[MACE-MPA-0 (machine-learned potential)] ordered Sn0.25Ge0.5Si0.25O2 (space group P-4): lowest zone-centre optic mode frequency (negative when imaginary) = 29.72 cm⁻¹
[MACE-MPA-0 (machine-learned potential)] Ba2LiSbO (space group P4/mmm): bulk modulus B_0 = 36 GPa
[DFT-PBEsol] ScLiK2I5Br (space group Cm) (remark: doubtful): CBM effective mass = 1.67 mₑ
[DFT-r2SCAN] TiTaCN (space group Pmm2): theoretical VBM–CBM gap = 0.00 eV
[DFT (LDA)] CdPbTeO6 (space group P312), on the lattice of CdSnTeO6: theoretical E_g^dir = 1.450 eV
[DFT-PBEsol] Ga2Zn (space group Fm-3m): direction-averaged Drude plasma frequency = 9.379 eV, mean ρ_0 × λ over crystal directions = 7.625 10⁻¹⁶ Ω m²
[DFT-r2SCAN] ordered Sn0.2Ge0.8 (space group Imma), -1.2% (100) biaxial strain: V/N = 24.8 Å^3/atom
[PET-OMAD-S (machine-learned potential)] BaCaSiBi (space group Pmmm) (remark: without LO-TO splitting): top zone-centre optical mode = 184 cm⁻¹
[DFT-PBEsol] Ga3AuSr (space group I4mm): elastic constant C33 = 113.8 GPa, elastic constant C44 = 34.69 GPa, direction-averaged Drude plasma frequency = 5.832 eV, bare in-plane plasma frequency ω_p,ab = 6.064 eV, unscreened plasma frequency along c = 5.338 eV, mean ρ_0 × λ over crystal directions = 12.97 10⁻¹⁶ Ω m²
[EAM (force field)] Co3MoTi4 (space group P4/mmm): bulk modulus B_0 = 136 GPa
[WC] Hf4N (space group Pm-3m): theoretical VBM–CBM gap = 0.00 eV
[DFT-PBEsol] HfK2TeO6 (space group Fm-3m), [001] axis strained uniaxially by -1.2%: V/N = 12.7 Å^3/atom
[DFT-r2SCAN] InSr2NaI2Br4 (space group P1): V/N = 39.5 Å^3/atom
[DFT-HSE06] CuNiAg2 (space group P4/mmm): theoretical VBM–CBM gap = 0.00 eV
[HSE06+BSE] BeSe (space group P-3m1): binding energy of the lowest zero-momentum exciton = 0.550 eV, n at 589 nm including e–h interaction = 2.491
[PET-OMAD-S (machine-learned potential)] half-Heusler NiLuSb, pressure: 8 GPa: polycrystalline longitudinal sound velocity = 4.610 km/s, transverse acoustic velocity v_T in polycrystalline form = 2.474 km/s, Debye temperature from elastic constants = 310.8 K; vs lab value: NiLuSb (F-43m) at ambient pressure: longitudinal speed of sound 4.5 km/s (polycrystal, 295 K, ultrasonic pulse measurement), transverse speed of sound 2.585 km/s (polycrystal, 295 K, ultrasonic pulse measurement)
[DFT-PBEsol] Al2GaPAs2 (space group Imm2): highest zone-center phonon frequency of the computed cell = 423.5 cm⁻¹
[DFT-PBEsol] MgAg2SiS4 (space group I-4): theoretical VBM–CBM gap = 1.70 eV
[DFT-PBEsol] HfCaO3 (space group R-3) (remark: without LO-TO splitting): top zone-centre optical mode = 655 cm⁻¹
[DFT-PBEsol] half-Heusler PtScSb, -2% (110) biaxial strain: V/N = 20.5 Å^3/atom
[DFT-PBEsol] Al2CO (space group P-4m2), -1% (001) biaxial strain: V/N = 11.0 Å^3/atom
[DFT-r2SCAN] In5N2As3 (space group Imm2): V/N = 22.5 Å^3/atom
[DFT-r2SCAN] InAu2Ni (space group P4/mmm): near-Fermi-level density of states (DOS, window half-width ≈ 0.2 eV) = 0.531 states/eV per atom, mean carrier speed at the Fermi energy = 5.599 10⁵ m/s, direction-averaged Drude plasma frequency = 5.963 eV, bare in-plane plasma frequency ω_p,ab = 6.410 eV, unscreened plasma frequency along c = 4.949 eV, mean ρ_0 × λ over crystal directions = 9.317 10⁻¹⁶ Ω m²
[DFT-PBEsol] KCs2OI (space group P4/mmm): bulk modulus B_0 = 18 GPa
[DFT-HSE06] In3N2P (space group P3m1), +2% uniaxial strain along [11-20]: near-Fermi-level density of states (DOS, window half-width ≈ 0.4 eV) = 0.048 states/eV per atom, strain energy per atom = 2.635 meV per atom, applied uniaxial stress (σ > 0 for tension) = 2.345 GPa
[DFT-r2SCAN] Al2ZnW (space group I-4m2), +2% (001) biaxial strain: unit-cell edge length a = 3.777 angstrom, lattice constant c = 8.375 angstrom, D_calc = 8.428 g cm⁻³, mean distance to the closest neighbouring atom = 2.671 angstrom, shortest W–neighbor distance in the first coordination shell = 2.671 angstrom, maximum first-shell bond length around tungsten = 2.820 angstrom
[WC] Y3MgN (space group Pm-3m), +3% (001) biaxial strain (remark: without LO-TO splitting): top zone-centre optical mode = 403 cm⁻¹
[DFT (LDA)] Al2GaZr (space group I4/mmm): theoretical VBM–CBM gap = 0.00 eV
[GW (G0W0@r²SCAN)] SbNO (space group Cc): theoretical E_g^dir = 3.482 eV
[PET-OMAD-S (machine-learned potential)] ordered In0.6Ga0.2Al0.2Sb (space group R3m), +4.5% shear, axes [0001] and [1-100] (remark: without LO-TO splitting): top zone-centre optical mode = 307 cm⁻¹
[DFT-HSE06] rhombohedral TiBaO3, pressure: 5 GPa: theoretical E_g^dir = 3.695 eV; vs lab value: TiBaO3 (tetragonal, P4mm) at ambient pressure: smallest direct gap 3.05 eV (single crystal, 298 K, from k^2 extrapolation, optical absorption edge)
[DFT-PBEsol] CuNaSe (space group P63/mmc) (remark: without LO-TO splitting): top zone-centre optical mode = 212 cm⁻¹